compound	symmetry	system	measured	method	remark	result
La2CoSiO6	P4/mmm	-	-	MACE-MPA-0 (machine-learned potential)	-	C44 55.91 GPa; VRH Poisson's ratio 0.313; polycrystalline longitudinal elastic wave velocity vl 6.170 km s⁻¹; aggregate shear-wave velocity VS 3.216 km s⁻¹; Debye temperature (elastic) 475.6 K
BiSbTe₃	C2	-	-	SevenNet-l3i5 (machine-learned potential)	doubtful: it relaxed to a cell whose proportions differ from the given one's by over 8%	volume per atom 37.0 A^3/atom
Sn₂MgO₄	R3m	-	-	DFT-LDA	-	ΔEf -1.96 eV/atom
CuTaO3	R-3c	-	-	PW91	-	volume per atom 11.3 A^3/atom
tungsten sulfoselenide	Cm	+1% isotropic strain within the (001) plane	WSeS (P3m1): optical gap = 1.84 eV (film, 1 layer, photoluminescence band centre)	GFN1-xTB (tight binding)	-	computed E_gap 1.53 eV
chromium vanadate-III	-	uniaxially strained by -0.5% along [001]	CrVO4 (Cmcm): a = 5.568, b = 8.208, c = 5.977 Å (diffraction, on the paper's own axes)	DFT (PBE)	-	cell length a 5.591 Å; length of lattice vector b 8.362 Å; lattice parameter c 6.073 Å; crystal density 3.905 g cm⁻³; mean nearest-neighbour (NN) spacing 1.764 Å; shortest O–neighbor distance in the first coordination shell 1.669 Å
TiRh	P-6m2	-	TiRh (phase not stated): formation enthalpy = -143 kJ/mol (calorimetry at 1400 K, high-temperature mixing calorimetry)	revPBE	-	ΔEf -0.46 eV/atom
AlGaB₂N₄	P3m1	at 8 GPa	-	rev-vdW-DF2	-	computed minimum vertical band gap 2.713 eV
HZO	P2₁/m	-	-	PBEsol0	-	computed minimum vertical band gap 6.688 eV
Hg3SeTe2	Imm2	-	-	SevenNet-0 (machine-learned potential)	-	ΔEf -0.19 eV/atom
Sc2InAlN4	Pmmm	-1.5% biaxial strain in the (001) plane	-	PET-OMat-S (machine-learned potential)	-	strain energy per atom 6.917 meV/atom; direction-averaged in-plane stress σip (positive for tension) -6.741 GPa
MgPb	P4/mmm	+2.4% biaxial strain in the (001) plane	-	DFT (PBE)	doubtful	strain energy per atom 3.030 meV/atom
Sc2InAlO6	P-6m2	at 16 GPa	-	GW (G0W0 from PBEsol)	-	computed minimum vertical band gap 5.040 eV
Cd6SSe3Te2	C2/m	-	-	optB86b-vdW	doubtful: it includes the strain energy of another functional's geometry	ΔEf -0.42 eV/atom
Mg₅SSe₄	R3m	-	-	DFT-LDA	-	harmonic average of the effective mass of holes over crystal directions 0.542 mₑ
CuAgO	Cmme	at 5 GPa	-	hybrid DFT (HSE06)	doubtful: the step to a band edge, which was taken from another method's bands, may not hold here	computed minimum vertical band gap 1.147 eV
argutite (germanium dioxide)	-	+2% isotropic strain within the (001) plane	-	revTPSS	-	strain energy per atom 1.792 meV/atom; direction-averaged in-plane stress σip (positive for tension) 6.904 GPa
NiCoO₃	R3̄	-4.5% isotropic strain within the (0001) plane	-	DFT (PBEsol)	doubtful	strain energy per atom 47.51 meV/atom
γ′-Co₃Ta	-	at 4.5 GPa	-	DFT (PBE)	-	DOS within ~0.2 eV of EF 0.962 states/eV per atom; mean Fermi speed 2.513 10⁵ m/s
Zn₃Li₂Te₄	P4̄3m	-1.6% isotropic strain within the (111) plane	-	PET-MAD-S 1.6 (machine-learned potential)	-	volume per atom 26.0 A^3/atom
molybdenum trioxide-II	-	-	MoO3 (Pnma): volume = 12.69 Å³/atom (diffraction)	rev-vdW-DF2	-	volume per atom 12.8 A^3/atom
TaN	P-62m	-0.8% uniaxial strain along [0001]	unstrained TaN (ε, hexagonal, P-62m): a = 5.185, c = 2.908 Å (powder, Debye-Scherrer X-ray diffraction), density = 13800 kg/m³	DFT (PBEsol)	-	cell length a 5.194 Å; lattice parameter c 2.874 Å; crystal density 14.47 g cm⁻³; mean nearest-neighbour (NN) spacing 2.077 Å; shortest Ta–neighbor distance in the first coordination shell 2.041 Å; d_max from Ta to its first coordination shell 2.150 Å
ZrCuAgS₃	Cmcm	-	-	WC	doubtful	harmonic average of the effective mass of holes over crystal directions 0.494 mₑ
CdMgS₂	R3m	+2% biaxial strain parallel to (0001), zero out-of-plane strain	-	PET-OMat-S (machine-learned potential)	-	strain energy per atom 7.472 meV/atom; direction-averaged in-plane stress σip (positive for tension) 2.327 GPa